First-principles data

According to SevenNet-0+D3(BJ) (machine-learned potential), Al2LaYO6 [P-3m1, #164] has an elastic constant C44 of 107.8 GPa.
At the SevenNet-0 (machine-learned potential) level, In4AlAs5 [I-4] shows an elastic constant C44 of 22.50 GPa.
At the SevenNet-0+D3(BJ) (machine-learned potential) level, Ga8Se7S [P3m1] shows an elastic constant C44 of 7.35 GPa.
At the PET-OMat-S (machine-learned potential) level, Al3NiRhRu [P4mm, #99] shows an elastic constant C44 of 105.8 GPa, a Poisson's ratio (Hill average) of 0.261, a longitudinal speed of sound in a polycrystal of 6.577 km/s, a transverse speed of sound in a polycrystal of 3.741 km/s and an elastic Debye temperature of 525.6 K.
According to PET-OMat-S (machine-learned potential), MnCoTe2 [P-3m1, #164] has an elastic constant C44 of 35.42 GPa, a Poisson's ratio (Hill average) of 0.258, a longitudinal speed of sound in a polycrystal of 3.429 km/s, a transverse speed of sound in a polycrystal of 1.960 km/s and an elastic Debye temperature of 239.0 K.
At the DFT-PBE level, Hf2Si3C5 [R3m] shows an elastic constant C44 of -3.48 GPa.
In experiments on unstrained GaCuTe2 (I-42d), the longitudinal speed of sound is 3.98 km/s (roughly, by ultrasonic pulses) and the transverse speed of sound is 2.12 km/s (by ultrasonic pulses). In experiments on unstrained GaCuTe2 (chalcopyrite, I-42d), the Debye temperature is 182 K. According to PET-OMAD-S (machine-learned potential), chalcopyrite GaCuTe2 (in the CuAlTe2 lattice) has an elastic constant C44 of 30.84 GPa, a Poisson's ratio (Hill average) of 0.313, a longitudinal speed of sound in a polycrystal of 3.716 km/s, a transverse speed of sound in a polycrystal of 1.938 km/s and an elastic Debye temperature of 215.2 K.
When ZnS (P63mc) is measured, the C44 is 28.6 GPa. At the Stillinger-Weber (force field) level, wurtzite ZnS shows an elastic constant C44 of 20.40 GPa.
According to PET-MAD-S 1.6 (machine-learned potential), TiTlCsBr6 [P3m1, #156] has an elastic constant C44 of 1.60 GPa and a Poisson's ratio (Hill average) of 0.314.
According to SevenNet-l3i5+D3(BJ) (machine-learned potential), ordered AlP0.5As0.5 [P-4m2, #115] has an elastic constant C44 of 50.17 GPa, a Poisson's ratio (Hill average) of 0.318, a Vickers hardness (empirical estimate) of 5.499 GPa, a longitudinal speed of sound in a polycrystal of 6.628 km/s, a transverse speed of sound in a polycrystal of 3.425 km/s and an elastic Debye temperature of 411.3 K.
At the PET-OMat-S (machine-learned potential) level, Cs4HfTiCl12 [R-3m] shows an elastic constant C44 of 3.48 GPa.
At the DFT (LDA) level, Ge2Al2Se5 [P-3m1, #164] shows an elastic constant C44 of 13.00 GPa and a Poisson's ratio (Hill average) of 0.292.